C5H4BrNO3 (Pna21): theory against experiment

### Volume
| source | value | notes |
|---|---|---|
| r²SCAN+rVV10 | 11.07 Å³/atom | calculated |
| lab | 12.06 Å³/atom | 295 K, diffraction |